formula; symmetry; system; functional; computed band gap Eg [eV]; experiment
Y3Pt2Zn; P4/mmm; lattice parameters set to Y3Co2Zn values; HISS; 0.00; -
SnSi6C; P3m1; under 10 GPa pressure; r2SCAN; 0.00; -
Hf2N2Se; P63/mmc; -; HSE06; 1.46; -
Cu2SiSe2Te; Imm2; -; MS2; 0.35; -
Ba2Cu2HfSe5; C2/m; -; HSE06; 0.83; -
Ba3Lu4O9; R3; +2.25% [1-100]/[0001] shear strain; HSE06; 5.00; unstrained Ba3Lu4O9 (R3): band gap = 5.64 eV (powder, diffuse reflectance)
MgZnO2; I41/amd; -; HSE06; 3.70; Mg0.5Zn0.5O (alloy): band gap = 4.5 eV (film, metastable solid solution)
Mg3BN3; P4/mmm; +2.4% [110]/[001] shear strain; OFR2; 0.33; -
Sr2RuH6; Fm-3m; -; RS-DDH; 4.42; -
ScCu4In; F-43m; uniaxial [001] strain of +1.6%; HSE06; 0.00; -
La3LuO6; P3m1; under 15 GPa pressure; HSE06; 5.38; -
A-type Y2O3; P-3m1; (0001) biaxial strain, ε = +0.8%; PBEsol; 4.07; unstrained Y2O3 (cubic, Ia-3): band gap = 5.6 eV